Computed values

We ran DFT (r2SCAN) on Fe2CoPt4Cu [P4mm] and found that its maximum local moment m_max is 3.30 μ_B, its magnetic polarization J is 1.04 T, its absolute spin polarisation at the Fermi level is 53 % and its magnetic energy difference ΔE = E_other − E_FM (lowest-energy other order) is 10 meV per magnetic atom.
We ran DFT (r2SCAN) on Er3Tl [Pnma] (remark: 4f moments left out) and found that its maximum local moment m_max is 0.23 μ_B, its magnetic polarization J is 0.18 T, its absolute spin polarisation at the Fermi level is 47 % and its magnetic energy difference ΔE = E_other − E_FM (lowest-energy other order) is 15 meV per magnetic atom.
We ran r2SCAN+rVV10 on K2GdCl5 [Pnma] (remark: the magnetic order is undecided) and found that its maximum local moment m_max is 6.96 μ_B, its magnetic polarization J is 0.39 T and its magnetic energy difference ΔE = E_other − E_FM (lowest-energy other order) is 0.0 meV per magnetic atom.
When CuCo2O4 [I4_1/amd] is calculated with r2SCAN+U, the maximum local moment m_max is 0.63 μ_B.
We ran r2SCAN+rVV10 on Ni2RhS4 [Imma] (remark: the magnetic order is undecided) and found that its maximum local moment m_max is 0.31 μ_B, its magnetic polarization J is 0.02 T, its absolute spin polarisation at the Fermi level is 5 % and its magnetic energy difference ΔE = E_other − E_FM (lowest-energy other order) is -1 meV per magnetic atom.
When BiCu3O6 [Cmmm] is calculated with DFT (r2SCAN), the maximum local moment m_max is 0.87 μ_B, the magnetic polarization J is 0.42 T, the absolute spin polarisation at the Fermi level is 96 % and the magnetic energy difference ΔE = E_other − E_FM (lowest-energy other order) is 14 meV per magnetic atom.
When Ca4MnTe5 [I-4] is calculated with r2SCAN+rVV10 (remark: the magnetic order is undecided), the maximum local moment m_max is 4.42 μ_B, the magnetic polarization J is 0.14 T and the magnetic energy difference ΔE = E_other − E_FM (lowest-energy other order) is 0.0 meV per magnetic atom.
We ran DFT (r2SCAN) on Fe6Ga2B [P-62m] and found that its maximum local moment m_max is 2.70 μ_B, its magnetic polarization J is 1.68 T, its absolute spin polarisation at the Fermi level is 71 % and its magnetic energy difference ΔE = E_other − E_FM (lowest-energy other order) is 42 meV per magnetic atom.
We ran DFT (r2SCAN) on BaFeF4 [Cmc2_1] and found that its maximum local moment m_max is 3.36 μ_B, its magnetic polarization J is 0.00 T and its magnetic energy difference ΔE = E_other − E_FM (lowest-energy other order) is -31 meV per magnetic atom. Experimentally, it has an ordered moment of 4.2 μB (for Fe).
We ran DFT (r2SCAN) on Mn2Co4GaGe [R-3m] and found that its maximum local moment m_max is 3.05 μ_B, its magnetic polarization J is 1.18 T, its absolute spin polarisation at the Fermi level is 56 % and its magnetic energy difference ΔE = E_other − E_FM (lowest-energy other order) is 89 meV per magnetic atom.
We ran DFT (r2SCAN) on Mn2CoAl [F-43m] and found that its maximum local moment m_max is 3.37 μ_B, its magnetic polarization J is 0.46 T, its absolute spin polarisation at the Fermi level is 71 % and its magnetic energy difference ΔE = E_other − E_FM (lowest-energy other order) is -109 meV per magnetic atom. As measured, it has a net moment of 0.482 μB/atom (on a polycrystal).
When Rb3GdBr6 [C2] is calculated with DFT (r2SCAN) (remark: the magnetic order is undecided), the maximum local moment m_max is 6.97 μ_B, the magnetic polarization J is 0.18 T and the magnetic energy difference ΔE = E_other − E_FM (lowest-energy other order) is 0.0 meV per magnetic atom.
We ran DFT (r2SCAN) on GdSn [Cmcm] and found that its maximum local moment m_max is 7.23 μ_B, its magnetic polarization J is 0.00 T, its absolute spin polarisation at the Fermi level is 0.00 % and its magnetic energy difference ΔE = E_other − E_FM (lowest-energy other order) is -29 meV per magnetic atom.
We ran DFT (r2SCAN) on CuMnGaSe3 [Cm] and found that its maximum local moment m_max is 4.23 μ_B, its magnetic polarization J is 0.00 T and its magnetic energy difference ΔE = E_other − E_FM (lowest-energy other order) is -48 meV per magnetic atom.
When LaCo2AsN [Cmcm] is calculated with DFT (r2SCAN), the maximum local moment m_max is 1.43 μ_B, the magnetic polarization J is 0.00 T, the absolute spin polarisation at the Fermi level is 0.00 % and the magnetic energy difference ΔE = E_other − E_FM (lowest-energy other order) is -20 meV per magnetic atom.
When Rb3Mo2Br9 [P6_3/mmc] is calculated with r2SCAN+U+rVV10, the maximum local moment m_max is 2.22 μ_B, the magnetic polarization J is 0.00 T and the magnetic energy difference ΔE = E_other − E_FM (lowest-energy other order) is -43 meV per magnetic atom.